## AlAsInP (space group P3m1, trigonal), (11-20) facet, 6.2 Å thick layer
GGA-PBE results
surface energy per unit area: 0.60 J/m2

## CNNbZr (space group P4/mmm, tetragonal)
r²SCAN results
density of electronic states g(E) within roughly 0.2 eV on either side of the Fermi level: 0.350 states/eV per atom
Fermi velocity averaged over the Fermi surface: 8.045 10⁵ m/s

## CrInO3 (space group R3c, rhombohedral), Co_Cr center, sublattice concentration 1/8
GGA-PBEsol results
cell length a: 5.247 angstrom
lattice parameter c: 13.55 angstrom
mean dopant–neighbour distance over the 6 closest atoms: 1.960 angstrom
per-atom volume change ΔV/V0: -0.986 %

## MnO3Ru (space group R3c, rhombohedral)
r²SCAN results
remark: doubtful
density of electronic states g(E) within roughly 0.4 eV on either side of the Fermi level: 0.405 states/eV per atom
degree of spin polarisation around EF: 96.24 %
maximum site-projected spin moment: 3.458 μB

## Cu6NiPt (space group P4/mmm, tetragonal), Ga_Ni center, sublattice concentration 1/4
GGA-PBE results
ΔE_sub: -0.77 eV

## gallium(II) sulfide (GaS) (space group R-3m, rhombohedral), sheet, 1 layer thick
PBEsol+D3(BJ) results
ionization potential (IP): 6.32 eV
experimental value: GaS (P63/mmc): ionisation energy = 6.5 eV (ultraviolet photoemission in ultrahigh vacuum)

## AsBrZr (space group P3m1, trigonal), sheet, 2-layer
optB88-vdW results
remark: doubtful
ionization potential (IP): 4.98 eV

## ordered Mg1.5Zn0.5In (space group P-62m, hexagonal), H_i⁰ center, pure-element reservoirs, 36-atom supercell
r²SCAN results
ΔEf: 0.29 eV

## scheelite-type CaF4Zn
GGA-PBE results
formation enthalpy: -3.11 eV/atom

## Co2Cu2Ni (space group Immm, orthorhombic)
GGA-PBEsol results
formation enthalpy: 0.10 eV/atom

## ordered InAs0.5Sb0.5 (space group P3m1, trigonal), (11-20) facet, 8.9 Å thick layer
HSE06 results
theoretical band-gap energy: 1.52 eV
experimental value: InAs0.5Sb0.5 (alloy, zinc blende, F-43m): band gap = 0.11 eV (film, 5 K, magneto-infrared transmission)

## laitakarite (Bi4Se3) (space group R-3m)
PBE+D3(BJ) results
theoretical electronic gap between occupied and empty levels: 0.040 eV

## CrN5Ti2Zr2 (space group Immm, orthorhombic), (010) facet, 8.7 Å thick layer
GGA-PBEsol results
E_vac − EF: 3.01 eV

## SnPb3O4 (space group I4mm)
revPBE+D3(BJ) results
remark: doubtful: it includes the strain energy of another functional's geometry
energy of mixing ΔE_mix (reference states: PbO and SnO, both in space group P4/nmm): -10.10 meV atom⁻¹

## ordered Si0.5Ge0.5 (space group P3m1, trigonal), Si_Ge⁰ center (next to 3 Ge and 1 Si), 32-atom supercell, Ge-rich conditions
GGA-PBE results
remark: doubtful: it includes the strain energy of another functional's geometry
ΔEf: -0.21 eV

## CrN2Ti (space group P4/mmm, tetragonal), (110) facet, 6.2 Å thick layer
GGA-PBEsol results
E_vac − EF: 3.50 eV

## C5Mo2Ta3 (space group Immm, orthorhombic)
GGA-PBE results
formation enthalpy: -0.35 eV/atom

## NbO8ScSi2 (space group I-4m2, tetragonal), Nb_Si⁰ center (site 2 of 2), 36-site supercell
r²SCAN results
total magnetic moment per cell: 1 μB
maximum site-projected spin moment: 0.271 μB

## S4Se3Sn2TeW2 (space group P3m1, trigonal)
r²SCAN results
remark: doubtful: it includes the strain energy of another functional's geometry
formation enthalpy: -0.27 eV/atom

## N5Nb4Ti (space group I4/mmm, tetragonal), (110) facet, 8.8 Å thick layer
GGA-PBE results
surface energy per unit area: 1.07 J/m2

## sodium lanthanum oxide (NaLaO2) (space group I41/amd, tetragonal), (110) facet, 5.1 Å thick layer
PBE+D3 results
remark: doubtful: it includes the strain energy of another functional's geometry
surface energy per unit area: 1.59 J/m2

## SrZrO3 (space group Imma)
GGA-PBEsol results
mass per unit volume: 5.497 g/cm3
mean distance to the closest neighbouring atom: 2.167 angstrom
cell length a: 5.796 angstrom
cell length b: 8.135 angstrom
lattice parameter c: 5.814 angstrom
mean Zr–neighbor distance (6 nearest neighbors): 2.090 angstrom
experimental value: SrZrO3 (Pnma): density = 5.48 g/cm³

## InAl2PAs2 (space group I-4m2), (100) surface, 6.1 Å film
revTPSS results
remark: doubtful: it includes the strain energy of another functional's geometry
surface energy per unit area: 0.73 J/m2

## hcp Ni (space group P63/mmc)
GGA-PBE results
density of electronic states g(E) within roughly 0.2 eV on either side of the Fermi level: 2.062 states/eV per atom
degree of spin polarisation around EF: -83.26 %
maximum site-projected spin moment: 0.697 μB
experimental value: Ni (fcc, Fm-3m): ordered moment = 0.6 μB (for Ni, 0 K, neutron diffraction)

## TiSn2Se6 (space group R-3), sheet, 2 layers
GGA-PBE results
E_vac − EF: 5.77 eV

## TaNb (space group Cmme), (010) surface, 4.7 Å film
PW91 results
remark: doubtful: it includes the strain energy of another functional's geometry
surface energy per unit area: 2.19 J/m2

## GeO3Ti (space group R-3, rhombohedral)
SevenNet-0 (machine-learned potential) results
volume per atom: 15.0 Å³ per atom

## CoNi (space group P-6m2, hexagonal), (11-20) facet, 7.3 Å thick layer
r²SCAN results
E_vac − EF: 4.34 eV

## NiPd (space group R-3m, rhombohedral), (10-10) facet, 6.1 Å thick layer
MEAM (force field) results
surface energy per unit area: 1.53 J/m2

## Cr2N2NbW (space group P4/nmm, tetragonal)
r²SCAN results
density of electronic states g(E) within roughly 0.4 eV on either side of the Fermi level: 0.392 states/eV per atom

## ordered W0.5Mo0.5Te2 (space group Cm, monoclinic), sheet, 3-layer
HSE06@PBE results
theoretical band-gap energy: 1.22 eV

## C4HfNb2Ta (space group P4/mmm, tetragonal), Sn_Ta center, sublattice concentration 1/4
SCAN results
remark: doubtful: it includes the strain energy of another functional's geometry
ΔE_sub: 5.39 eV